Sn2InTaO6 [P4/mmm] was studied in r2SCAN+rVV10, where its energy of formation equals -1.88 eV per atom.
half-Heusler MgLiAs (+0.75% uniaxial strain along [001]) was studied in PBE, where its density equals 2.940 g/cm³, its mean distance to the nearest neighbour equals 2.690 Å, its shortest distance from Li to its first shell of neighbours equals 2.690 Å, its longest distance from Li to its first shell of neighbours equals 2.690 Å and its mean transverse strain equals -0.149 %.
VWSi₂ [Pmm2] (+3.6% biaxial strain in the (010) plane) was studied in r2SCAN+rVV10, where its volume equals 14.3 Å³ per atom.
FeRuBi₂O₆ [C2/m] (at 4.5 GPa) was studied in PBEsol, where its calculated band gap equals 0.00 eV.
cubic ZnS (+1% biaxial strain in the (111) plane) was studied in Stillinger-Weber (force field), where its energy relative to the unstrained cell equals 1.155 meV/atom and its mean in-plane stress, positive in tension equals 0.921 GPa.
Within PBE, Ni₆Pd [Immm] (+1.6% biaxial strain in the (010) plane) is found to have a net moment of 0.61 μB per atom.
Ti₂TaBa₃O₉ [P4/mmm] (at 3 GPa) was studied in PBE, where its density of states within about 0.4 eV of the Fermi level equals 0.188 states/eV per atom.
Within PET-OMat-S (machine-learned potential), Sc₄YN₅ [R3̄m] is found to have a shear modulus (Hill average) of 140.4 GPa, a Young's modulus (Hill average) of 335.8 GPa, an elastic constant C11 of 372.9 GPa, an elastic constant C12 of 94.49 GPa, an elastic constant C13 of 82.94 GPa and an elastic constant C33 of 388.9 GPa.
Within MS2, a sheet of CuF₂ (on the lattice of AgF2) is found to have an ionization potential of 7.48 eV.
Within PBEsol, AlGa₂PSb₂ [P3m1] is found to have a volume of 25.9 Å³ per atom.
Within PBE, VCu₃O₄ [I4̄2m] (+2% uniaxial strain along [100]) is found to have an energy relative to the unstrained cell of 0.257 meV/atom and a uniaxial stress, positive in tension of 0.361 GPa.
InS [Pnnm] (started as P21/c) was studied in r2SCAN, where its volume equals 24.9 Å³ per atom. Experiment gives InS (Pnnm) a volume of 23.29 Å³/atom (diffraction).
CsCl-type YMg was studied in PBE, where its volume equals 27.5 Å³ per atom. Measurements on YMg (Pm-3m) find a volume of 27.65 Å³/atom (diffraction).
ZrN [P6₃/mmc] (-3% biaxial strain in the (0001) plane) was studied in PET-OMat-S (machine-learned potential) (remark: without LO-TO splitting), where its top optical phonon equals 636 cm⁻¹.
Within PBE+D3(BJ)+U, NdAgO₂ [I4₁/amd] is found to have a density of states at the Fermi level of 1.358 states/eV per atom, a spin polarisation near the Fermi level of 98.37 % and a largest spin moment on one atom of 2.860 μB.
AlGaSb₂ [R3m] (-0.75% uniaxial strain along [0001]) was studied in HSE06@PBE, where its calculated band gap equals 0.81 eV.